Simulation summary

formula  space group  measured  functional  remark  E_form [eV per atom]
BaMgHg2Al2  P-3m1  -  SCAN  -  -0.44
K2ScSbTe3S  #6  -  r²SCAN  -  -1.12
fluorite-type platinum dialuminide  #225  formation enthalpy = -252 kJ/mol, or -0.8706 eV/atom (quoted from the de Boer and Pretorius compilations)  RPA@PBEsol  doubtful: it includes the strain energy of another functional's geometry  -0.90
Y2In2Se3S3  #1  -  r²SCAN  -  -1.47
Hf2TiSSe5  #8  -  rVV10  -  -1.27
CaCo2SiSn  I4mm  -  r2SCAN+rVV10  -  -0.34
Sc2In2AlN5  #166  -  WC  doubtful: it includes the strain energy of another functional's geometry  -1.19
cadmium selenide  #154  CdSe (wurtzite, P63mc): formation enthalpy = -34.6 kcal/mol (298 K)  LDA  -  -0.46
silver indium selenide  #156  AgInSe2 (I-42d): formation enthalpy = -241.8 kJ/mol, or -0.6265 eV/atom  LDA  doubtful: it includes the strain energy of another functional's geometry  -0.25
Y3Ag2Ga  P4/mmm  -  r²SCAN  -  -0.46
Ir3Pb2Al  #123  -  HSE  -  -0.01
SrHfIrAl  F-43m  -  BEEF-vdW  -  -0.14
KCoSe2  #160  -  mBEEF  -  -0.69
Mn3Co4Ge2  #164  -  r²SCAN  -  -0.21
CaLa2SnN  #123  -  GGA-PBEsol  -  -1.06
LiHfPtTl  F-43m  -  r2SCAN+rVV10  -  -0.60
MgHfZn2  #225  -  TPSS  -  -0.12
Lu3BiSb2O6  C2/m  -  GGA-PBEsol  -  -2.39
CdZnSe2  #26  -  MS1  -  -0.63
In4AlAs5  #44  -  SevenNet-l3i5 (machine-learned potential)  -  -0.29
YScV2O8  #82  -  LDA  -  -3.26
Cu2SbTe  #187  -  HSE  -  -0.01
Ba2AgCu2  #166  -  HSE  -  -0.05
Sr2H2BrI  #99  -  HSE  -  -1.44